Simulation summary

ScGaN2(11-20) surface (#156), 5.0 Å film by PW91 => CBM depth below vacuum 2.95 eV
Al2SiO5 (Pnnm), Zn substituting for Al (6-fold site), 1 in 8 by SevenNet-0 (machine-learned potential) => substitution energy 5.31 eV
4H-tin(IV) sulfide, 2D form, 1 layer by PBEsol+D3 => average electron effective mass 0.35 m₀
orthorhombic germanium(II) sulfide (#62), 2D form, 4 layers by TPSS => CBM depth below vacuum 3.50 eV [experiment: GeS (Pnma): electron affinity 4.11 eV (photoemission ionisation energy minus band gap)]
Si2GeO6 (#21) by MS2 (remark: doubtful: it includes the strain energy of another functional's geometry) => SiO2–GeO2 mixing energy (P6222 endmembers as reference) 5.921 meV/atom
PdNiSi(010) surface (#38), 16.9 Å film by DFT (PBEsol) => E_surf 1.79 J/m2
Pb3S2Se (#71) by DFT (PBEsol) => Debye temperature Θ_D from the average sound velocity 220.9 K
Sn2SiGe3 (#156), Ge_{i}^0, 24-atom cell, from the pure elements by r2SCAN meta-GGA (remark: doubtful: it includes the strain energy of another functional's geometry) => defect formation energy 3.26 eV